Calculated properties

At the DFT-PBEsol level, SrBaNBr (space group R3m, #160) shows a lowest zone-center optical phonon frequency (negative if imaginary) of 68.35 cm-1.
At the DFT-HSE06 level, MgSO (space group R3m, #160) ((0001) biaxial strain, ε = +1.6%) shows a computed direct gap Eg,dir of 0.762 eV.
According to SevenNet-0 (machine-learned potential), ordered ZnTe0.75Se0.25 (space group Pm-3m, #221) (remark: without LO-TO splitting) has a highest optical phonon frequency at Γ of 133 cm-1.
At the SevenNet-l3i5 (machine-learned potential) level, Hf2PbCaO6 (space group Pmm2, #25) shows an average volume per atom of 14.3 Å^3/atom.
According to vdW-DF-cx, TaFeSe4 (space group P-6m2, #187) (ferromagnetic) has a net magnetization of 0.29 μB per atom.
According to DFT-r2SCAN, Ga3As2Sb (space group P3m1, #156) has an average volume per atom of 24.8 Å^3/atom.
At the DFT-PBE level, TaW2N3 (space group P-6m2) shows a DOS within ~0.2 eV of EF of 0.430 states/eV per atom, a G_Hill of 178.8 GPa, an E_VRH of 460.9 GPa, a second-order elastic constant C11 of 633.0 GPa, a second-order elastic constant C12 of 175.3 GPa and a second-order elastic constant C13 of 242.5 GPa.
According to DFT (LDA), a 2D sheet of BiSnSbSe4 (remark: doubtful) has a valence band maximum below the vacuum level of 5.62 eV.
According to rev-vdW-DF2, ordered WS0.5Se1.5 (space group P-3m1, #164) (P-3m1-type order, 20% pairs of dissimilar atoms) has an average volume per atom of 19.9 Å^3/atom.
At the PBE+D3(BJ) level, ordered W0.75Mo0.25S1.5Te0.5 (space group Pm, #6) ((001) biaxial strain, ε = +1.5%) shows an average volume per atom of 19.7 Å^3/atom.
According to DFT-PBEsol, Li2PdO2 (space group Immm) (-2.25% uniaxial strain along [010]) (remark: without LO-TO splitting) has a highest optical phonon frequency at Γ of 673 cm-1.
According to RPBE, ordered InP0.5As0.5 (space group Pmn21, #31) (+1% strain along the [100] axis, no transverse cell relaxation) (remark: doubtful: so small a gap may close between the k-points) has a computed bandgap of 0.02 eV.
According to DFT-PBEsol, ordered In0.5Al0.5As0.5Sb0.5 (space group Pmm2, #25) has a G_Hill of 27.22 GPa and an E_VRH of 70.00 GPa.
At the DFT-PBEsol level, PdPtNi6Si8 (space group Pm) shows a mean Pd-site bond distance (CN = 10) of 2.563 Å.
According to DFT-PBE, ordered GeS0.2Te0.8 (space group Cm, #8) has an electron band mass of 0.22 m0.
At the WC level, MoP (molybdenum phosphide) (space group Fm-3m, #225) shows an average volume per atom of 14.9 Å^3/atom. When MoP (P-6m2) is measured, the volume is 14.35 Å³/atom (diffraction).
According to DFT-PBEsol, ordered Ba0.5Sr0.5TiO3 (space group P4mm, #99) has an average volume per atom of 12.3 Å^3/atom.
According to DFT-PBEsol, hcp zinc (space group P63/mmc, #194) (-1% uniaxial strain parallel to [0001]) has a length of lattice vector a of 2.613 Å, a lattice constant c of 4.749 Å, a theoretical density of 7.735 g/cm³, an average nearest-neighbour interatomic distance of 2.613 Å, a min. Zn–1NN distance of 2.613 Å and a maximum distance from Zn to its first-shell neighbors of 2.813 Å. Measurements on unstrained Zn (hcp, P63/mmc) find a = 2.66, c = 4.95 Å. Measurements on unstrained Zn (hexagonal close-packed, P63/mmc) find a density of 7.14 g/cm³.
According to LAK, Ag5MgP (space group P4/mmm, #123) has a DOS within ~0.2 eV of EF of 0.285 states/eV per atom.
At the SCAN level, Ni2Sn (space group P63/mmc) (remark: doubtful: it includes the strain energy of another functional's geometry) shows a formation energy from the elements of -0.09 eV/atom.
At the HSE06@PBE level, Li2CO3 (lithium carbonate) (space group C2/m, #12) shows a computed direct gap Eg,dir of 6.803 eV. When Li2CO3 (C2/c) is measured, the optical gap is 7.5 eV (roughly, between 7.1 and 7.6 eV by the onset's assumed shape, at 295 K, by reflection electron energy loss spectroscopy).
At the HSE06@PBE level, ordered Al0.5Ga0.5BN2 (space group Amm2, #38) (+1% uniaxial strain parallel to [001]) shows a computed direct gap Eg,dir of 4.609 eV.
At the PBE+U level, Ni3CoRb4F12 (space group R-3m, #166) shows an average volume per atom of 15.2 Å^3/atom.
At the DFT-PBEsol level, In2Al2P3Sb (space group Amm2) (Imm2 order) shows a theoretical density of 4.163 g/cm³, an average nearest-neighbour interatomic distance of 2.464 Å, a length of lattice vector a of 4.136 Å, a b lattice parameter of 8.221 Å and a lattice constant c of 11.69 Å.
At the DFT-PBE level, Al4Fe4V4Lu (space group I4/mmm, #139) shows a net magnetization of 0.39 μB per atom.
According to GLLB-SC, Zn3Cd3S5Te (space group P3m1, #156) has a harmonic mean of the directional hole effective masses of 0.312 m0.
According to PW91, AlBi2TiO6 (space group R3, #146) has a formation energy from the elements of -2.10 eV/atom.
According to PW91, Al2Ru (space group P4/mmm, #123) has a DOS within ~0.2 eV of EF of 0.362 states/eV per atom and a ⟨vF⟩ of 8.299 10⁵ m/s.
According to MACE-MPA-0 (machine-learned potential), AlCu6Ir (space group R-3m, #166) has an average volume per atom of 12.6 Å^3/atom.
According to DFT-PBE, Fe3Co2Pt (space group P4/mmm) has a length of lattice vector a of 2.764 Å, a lattice constant c of 9.678 Å, a theoretical density of 10.79 g/cm³ and an average nearest-neighbour interatomic distance of 2.494 Å.
At the DFT (LDA) level, cubic SrTiO3 (space group Pm-3m) (+1.5% uniaxial strain along [111], other dimensions held) shows an E(ε) − E(0) of 2.839 meV atom⁻¹ and a uniaxial stress (tension positive) of 5.203 GPa.
At the DFT-PBEsol level, MnWO4 (space group Cmmm, #65) (at the lattice parameters of CrMnO4) shows a net magnetization of 0.36 μB per atom.